| Crystal | Symmetry | Case | measured | Theory | Remark | Result |
|---|---|---|---|---|---|---|
| ZrCl<sub>2</sub> | Fmm2 | - | ZrCl2 (R3m): volume 21.33 Å³/atom (diffraction) | MACE-MPA-0+D3(BJ) (machine-learned potential) | - | volume 23 Å³ per atom |
| Ba2SrCa | F-43m | (110) surface, 6.6 Å film | - | DFT (r2SCAN) | doubtful | density of states within about 0.2 eV of the Fermi level 1.388 states/eV per atom |
| AlInV<sub>4</sub>C<sub>2</sub> | P-6m2 | - | - | TASK | - | density of states within about 0.4 eV of the Fermi level 0.591 states/eV per atom |
| Y4As3Te | Pmmm | P substituting for Te, 1 in 4 | - | hybrid DFT (HSE06) | - | density of states within about 0.4 eV of the Fermi level 0.177 states/eV per atom |
| Ni<sub>3</sub>TiGe<sub>2</sub> | P6<sub>3</sub>/mmc | - | - | DFT (LDA) | - | density of states within about 0.4 eV of the Fermi level 0.716 states/eV per atom |
| Mg2La3Ag | P4/mmm | - | - | DFT-PBEsol | - | density of states within about 0.4 eV of the Fermi level 1.024 states/eV per atom |
| AuCuS4 | P2/c | - | - | DFT (r2SCAN) | - | onset of strong absorption (10 per μm) 0.765 eV; reflectance at 589 nm 35.84 %; refractive index at 589 nm 1.911; extinction coefficient at 589 nm 1.855; refractive index at 193 nm 2.124; extinction coefficient at 193 nm 1.422 |
| TiZrHf<sub>3</sub>Se<sub>10</sub> | Cm | sheet, layer count 2 | - | TM | - | electron affinity 5.2 eV |
| La3AgSiSe7 | P63 | Sb substituting for Se (site 1 of 3), 1 in 28 | - | DFT (r2SCAN) | - | substitution energy 2.9 eV |
| Zn<sub>3</sub>PdSr<sub>4</sub> | Pmm2 | - | - | DFT (r2SCAN) | - | lattice constant a 4.530 Å; lattice constant b 4.550 Å; lattice constant c 11.76 Å |
| RhIrMnHf | F-43m | - | - | HISS | - | calculated band gap 0.0 eV |
| CoHfSi<sub>2</sub>(100) slab | Cmcm | 9.3 Å thin film | - | WC | doubtful: it includes the strain energy of another functional's geometry | surface energy 2.1 J/m² |
| Pb<sub>3</sub>TeSeBr<sub>2</sub> | P-1 | - | - | DFT-PBEsol | - | mean electron mass 0.25 electron masses |
| HgCd<sub>3</sub>Te<sub>4</sub> | Amm2 | - | - | MS-PBEl | - | energy of formation -0.4 eV per atom |
| CoLaSb<sub>2</sub> | P4/nmm | - | - | DFT (r2SCAN) | - | energy of formation -0.7 eV per atom |
| C11b AlCr<sub>2</sub> | I4/mmm | Ta<sub>Cr</sub> defect, 1 of 18 replaced | - | DFT-PBEsol | - | density of states within about 0.4 eV of the Fermi level 0.784 states/eV per atom |